Computed values

| Crystal | Space group | Case | Functional | Volume [Å³ per atom] | measured |
|---|---|---|---|---|---|
| orthorhombic Ta-Nb compound TaNb3 | Cmcm | - | BEEF-vdW | 18.2 | - |
| tetragonal CsCaCl3 (cesium calcium chloride) | P4/mbm | - | PET-OMAD-S (machine-learned potential) | 30.5 | - |
| La4Ga2N | I4/mmm | - | DFT (r2SCAN) | 28.2 | - |
| monoclinic Ca2TaN3 (calcium tantalum nitride) | C2/c | - | DFT (LDA) | 14.7 | - |
| hexagonal ScSb (scandium antimonide) | P6_3/mmc | - | HSEsol | 25.1 | ScSb (Fm-3m): volume = 25.14 Å³/atom (diffraction) |
| CdZn3O4 | P-4m2 | +1% uniaxial strain along [001] | hybrid DFT (HSE06) | 12.9 | - |
| tetragonal Hg3SeTe2 | I-4m2 | - | SG4 | 32.6 | - |
| triclinic Ba2Sb3AsBi2 | P1 | - | PET-OMat-S (machine-learned potential) | 36.8 | - |
| orthorhombic Li2PbGeSe2S2 | Fmm2 | - | r2SCAN+SOC | 22.4 | - |
| TaNO | C2/m | -3% uniaxial strain along [001] | DFT (PBEsol) | 13.2 | unstrained TaNO (C2/m): volume = 13.51 Å³/atom (diffraction) |
| rhombohedral Ta-Pt-Al compound Ta2PtAl3 | R-3m | - | HSEsol | 15.2 | - |
| MgCdO2 | R3m | at 4 GPa | AM05 | 13.6 | - |
| orthorhombic Cu2ZnSnS2Se2 | Fmm2 | - | hybrid DFT (HSE06) | 21.8 | - |
| orthorhombic Mg-Ta-Au compound MgTaAu2 | Pmmm | - | HSE03+SOC | 17.4 | - |
| L11 PdAg | - | - | DFT (PBEsol) | 15.5 | - |
| trigonal Mo-Zn compound Mo2Zn | P-3m1 | - | HSE03 | 15.1 | - |
| trigonal InGa3P3Sb | P3m1 | - | DFT (PBEsol) | 23.4 | - |
| tetragonal GdCuMnGe2 (gadolinium copper manganese germanide) | I-4m2 | - | hybrid DFT (HSE06) | 18.2 | - |
| triclinic RbCdIrI2Br2Cl2 | P1 | - | BLYP | 38.3 | - |
| tetragonal La2O2Se | I4/mmm | +1% biaxial strain in the (001) plane | DFT (r2SCAN) | 20.9 | unstrained La2O2Se (P-3m1): volume = 20.44 Å³/atom (diffraction) |
| trigonal In6PAs5 | P3m1 | - | GFN1-xTB (tight binding) | 27.8 | - |
| monoclinic Pd3Ag2AuO6 (palladium silver gold oxide) | P2/m | - | hybrid DFT (HSE06) | 13.7 | - |
| orthorhombic N | Immm | at 1.5 GPa | rev-vdW-DF2 | 16.9 | - |
| tetragonal CaSn2As (calcium tin arsenide) | P4/mmm | - | hybrid DFT (HSE06) | 24.9 | - |